Computed values

crystal & symmetry & system & functional & result & experimental value \\
\hline
SnGe3 & P3m1 & (0001) in-plane biaxial strain of -0.8% & PBEsol & unit cell dimension a 4.121 angstrom; cell length c 6.896 angstrom; calculated density 5.511 g/cm3; nearest-neighbor distance averaged over all atoms 2.505 angstrom; min. Sn–1NN distance 2.579 angstrom; distance from Sn to its farthest first-shell neighbor 2.648 angstrom & - \\
Ge2Sc2Te5 & P-3m1 & - & rev-vdW-DF2 & unit cell dimension a 4.169 angstrom; cell length c 17.06 angstrom; calculated density 5.647 g/cm3; nearest-neighbor distance averaged over all atoms 2.916 angstrom; min. Te–1NN distance 2.843 angstrom; distance from Te to its farthest first-shell neighbor 3.065 angstrom & - \\
AlW3C2 & P6_3/mmc & uniaxial strain ε = -1.6% along [0001] & PBEsol & unit cell dimension a 3.050 angstrom; cell length c 18.24 angstrom; calculated density 13.62 g/cm3; nearest-neighbor distance averaged over all atoms 2.223 angstrom; min. Al–1NN distance 2.777 angstrom; distance from Al to its farthest first-shell neighbor 3.050 angstrom & - \\
Bi4MoFeCa2 & P-4m2 & at 4.5 GPa & PBE & unit cell dimension a 4.345 angstrom; cell length c 10.39 angstrom; calculated density 9.040 g/cm3; nearest-neighbor distance averaged over all atoms 2.961 angstrom; min. Mo–1NN distance 2.785 angstrom; distance from Mo to its farthest first-shell neighbor 3.072 angstrom & - \\
SiGe & Pmm2 & - & PBE & unit cell dimension a 3.961 angstrom; length of lattice vector b 3.964 angstrom; cell length c 11.17 angstrom; calculated density 3.813 g/cm3; nearest-neighbor distance averaged over all atoms 2.413 angstrom & - \\
CuLaOSe & P4/nmm & (110) in-plane biaxial strain of -1% & PBE & unit cell dimension a 4.073 angstrom; cell length c 8.754 angstrom; calculated density 6.802 g/cm3; nearest-neighbor distance averaged over all atoms 2.450 angstrom; min. Se–1NN distance 2.519 angstrom; distance from Se to its farthest first-shell neighbor 2.519 angstrom & unstrained CuLaOSe (P4/nmm): a = 4.067, c = 8.797 Å (powder, X-ray diffraction) \\
SnSi3Ge4 & Pmm2 & (001) in-plane biaxial strain of +2% & PBE & unit cell dimension a 4.145 angstrom; length of lattice vector b 8.309 angstrom; cell length c 5.660 angstrom; calculated density 4.204 g/cm3; nearest-neighbor distance averaged over all atoms 2.477 angstrom; min. Sn–1NN distance 2.628 angstrom & - \\
ZnCd2Se3 & I-4m2 & - & r²SCAN & unit cell dimension a 4.209 angstrom; cell length c 18.10 angstrom; calculated density 5.459 g/cm3; nearest-neighbor distance averaged over all atoms 2.564 angstrom; min. Se–1NN distance 2.484 angstrom; distance from Se to its farthest first-shell neighbor 2.647 angstrom & - \\